First-principles data

With r2SCAN meta-GGA, we obtain for SrPd3H (P4mm) a calculated density of 8.90 g/cm^3, an energy above the convex hull of competing phases of 89 meV atom⁻¹, a cohesive energy E<sub>c</sub> of 3.69 eV per atom and a DOS(E<sub>F</sub>) of 0.22 per eV per atom.
Calculations on orthorhombic uranium osmium boride (U<sub>2</sub>OsB<sub>6</sub>) (Pbam) with r2SCAN meta-GGA yield a formation enthalpy of -0.55 eV per atom.
Calculations on PtSeI (P21/m) with r2SCAN+D4 yield a formation enthalpy of -0.27 eV per atom.
With r2SCAN meta-GGA, we obtain for orthorhombic scandium iron silicide (ScFe<sub>2</sub>Si<sub>2</sub>) (Pbcm) a computed bandgap energy of 0.23 eV.
Calculations on Li2BaHfSi2O8 (P312) with HSE06 hybrid DFT yield a mean atomic volume of 11.6 Å^3/atom.
Calculations on tetragonal lanthanum gallium silicide (LaGaSi) (I4<sub>1</sub>md) with r2SCAN meta-GGA yield a computed bandgap energy of 0.00 eV.
Calculations on tetragonal potassium mercury oxide (K<sub>4</sub>Hg<sub>3</sub>O<sub>4</sub>) (P4/mmm) with r2SCAN+rVV10 yield a calculated density of 5.60 g/cm^3, an energy above the convex hull of competing phases of 34 meV atom⁻¹ and a cohesive energy E<sub>c</sub> of 2.65 eV per atom.
Calculations on tetragonal Sr-Tl compound Sr<sub>5</sub>Tl<sub>3</sub> (I4/mcm) with r2SCAN meta-GGA yield a calculated density of 5.55 g/cm^3 and a DOS(E<sub>F</sub>) of 0.91 per eV per atom.
Calculations on tetragonal sodium barium iron oxide (NaBaFe<sub>2</sub>O<sub>6</sub>) (P4/mmm) with r2SCAN meta-GGA yield a magnetic moment of 0.78 Bohr magnetons per atom.
Calculations on tetragonal NaWPN<sub>4</sub> (I-4) with GGA-PBE yield a formation enthalpy of -0.43 eV per atom.
Calculations on Li2TbMg4 (I4/mmm) with r2SCAN meta-GGA yield a calculated density of 2.76 g/cm^3 and a DOS(E<sub>F</sub>) of 0.472 per eV per atom.
Calculations on orthorhombic potassium palladium oxide (K<sub>2</sub>PdO<sub>2</sub>) (Immm) with r2SCAN meta-GGA yield an elastic shear modulus of 21 GPa and an E-modulus of 57 GPa.
With a Pourbaix diagram (r2SCAN+rVV10, with tabulated energies of ions and oxides), we obtain for cubic yttrium magnesium selenide (Y<sub>2</sub>MgSe<sub>4</sub>) (Fd-3m) a maximum percentage of non-O, non-H atoms lost to dissolution or gas evolution at pH 1 from −0.7 to 0.7 V of 100 %, a volume ratio of oxygen-containing solid products to the parent phase at its least stable potential between −0.7 and 0.7 V at pH 1 of 0.0 and a highest energy above the Pourbaix hull at pH 1 for potentials from −0.7 to 0.7 V of 1.76 eV per atom.
Calculations on tetragonal LuBi<sub>2</sub>O<sub>4</sub>Br (P4/mmm) with vdW-DF-cx yield a mean atomic volume of 16.8 Å^3/atom. When it is measured, the volume is 16.82 Å³/atom (diffraction).
With r2SCAN meta-GGA, we obtain for rhombohedral titanium niobium carbide (TiNbC<sub>2</sub>) (R-3m) a mean atomic volume of 10.7 Å^3/atom.
Calculations on BiB2O3F3 (P1) with HSE06 with spin-orbit coupling yield a HSE06 direct–fundamental gap difference including SOC of 0.11 eV and a spin–orbit lowering of the HSE06 gap E<sub>g</sub> of 1.45 eV.